DFT results

| compound | space group | system | method | remark | result | observed |
|---|---|---|---|---|---|---|
| cobalt diantimonide (CoSb₂) | Pa-3, cubic | - | GGA-PBE | - | density of states within about 0.4 eV of the Fermi level 0.898 states/eV per atom; energy relative to the Pnnm structure 141.8 meV/atom | - |
| magnesium mercury zinc telluride (MgHgZnTe₃) | P3m1, trigonal | (0001)-plane biaxial strain: -4.5%, cell clamped out of plane | PBE0@PBE | - | computed smallest direct gap 1.947 eV | - |
| ScSbO₃ | R-3, rhombohedral | - | GGA-PBEsol | - | volume 13.2 Å³/atom | - |
| TaVO5 | Pnma | -1.2% biaxial strain in the (001) plane | PET-OMat-S+D3(BJ) (machine-learned potential) | - | energy relative to the unstrained cell 2.338 meV/atom; mean in-plane stress, positive in tension -1.845 GPa | - |
| AuAlTe2 | R-3m | on the lattice of AgAlTe2 | GGA-PBE | - | density of states within about 0.2 eV of the Fermi level 0.481 states/eV per atom; mean Fermi velocity 6.854 10⁵ m/s | - |
| Cu2InGaO4 | P-3m1 | at 9 GPa | PW91 | - | mean electron mass 0.48 m_e | - |
| platinum palladium silicide (Pt₃PdSi₄) | Pm, monoclinic | (010) biaxial strain, ε = -1% | MACE-MPA-0 (machine-learned potential) | - | energy relative to the unstrained cell 2.139 meV/atom; mean in-plane stress, positive in tension -2.278 GPa | - |
| HfO2 | P42/nmc | +1.5% biaxial strain in the (001) plane | DFT-LDA | - | volume 10.8 Å³/atom | unstrained HfO2 (P21/c): volume = 11.53 Å³/atom (diffraction) |
| TiWCoAl3 | Amm2 | - | r2SCAN meta-GGA | - | net moment 0.19 μB/atom | - |
| lithium scandium sulfide (LiScS₂) | R-3m, rhombohedral | (0001)-plane biaxial strain: -3%, cell clamped out of plane | PET-OMAD-S+D3(BJ) (machine-learned potential) | - | lowest optical phonon at the zone centre (negative if imaginary) 232.1 cm⁻¹ | - |
| SrHfMn₂Ga₁₀ intermetallic | Pmmm, orthorhombic | (001)-plane biaxial strain: +2.4%, cell clamped out of plane | GGA-PBEsol | - | density of states within about 0.4 eV of the Fermi level 0.634 states/eV per atom | - |
| Fe21Pb2Ge6 | Fm-3m | - | GGA-PBE | - | net moment 1.68 μB/atom | - |
| L12 AuAg₃ | Pm-3m, cubic | - | EAM (force field) | - | volume 16.8 Å³/atom | - |
| NiPdSn₈ intermetallic | C222, orthorhombic | - | r2SCAN meta-GGA | doubtful: the k-mesh, or the interpolation on it, may be too coarse | density of states within about 0.2 eV of the Fermi level 0.333 states/eV per atom | - |
| vanadium titanium silicide (VTiSi) | F-43m, cubic | - | GGA-PBEsol | - | lowest optical phonon at the zone centre (negative if imaginary) 176.0 cm⁻¹ | - |
| β-MgPd₃ | Pm-3m, cubic | - | GGA-PBEsol | - | bulk modulus 152 GPa | - |
| cobalt(II) sulfide (CoS) | P6₃/mmc, hexagonal | P = 7.5 GPa | TPSS | - | density of states within about 0.2 eV of the Fermi level 0.688 states/eV per atom; mean Fermi velocity 3.361 10⁵ m/s | - |
| V₂SSe₂ | P-3m1, trigonal | - | PBE+D3(BJ) | - | energy of formation -0.39 eV/atom | - |
| silicon carbide (SiC) | P6₃/mmc, hexagonal | - | GGA-PBE | - | density of states within about 0.2 eV of the Fermi level 0.104 states/eV per atom | - |
| AuCuSn₂ intermetallic | P-3m1, trigonal | - | PW91 | - | density of states within about 0.4 eV of the Fermi level 0.347 states/eV per atom | - |
| vanadium hafnium tantalum carbide (V₂HfTa₂C₅) | Immm, orthorhombic | (010) biaxial strain, ε = -0.8% | r2SCAN meta-GGA | - | longest distance from Ta to its first shell of neighbours 2.248 Å; strain normal to the (010) plane 0.317 % | - |
| In₄N₃Sb | P3m1, trigonal | P = 2 GPa | GGA-PBEsol | - | density of states within about 0.2 eV of the Fermi level 0.245 states/eV per atom | - |
| hafnium titanium nitride (HfTiN) | Cmmm, orthorhombic | - | r2SCAN meta-GGA | - | longest distance from N to its first shell of neighbours 2.215 Å | - |
| α-germanium selenide | - | ε_[001] = -1.5%, uniaxial | rev-vdW-DF2 | - | volume 23.5 Å³/atom | unstrained GeSe (Pnma): volume = 22.91 Å³/atom (diffraction) |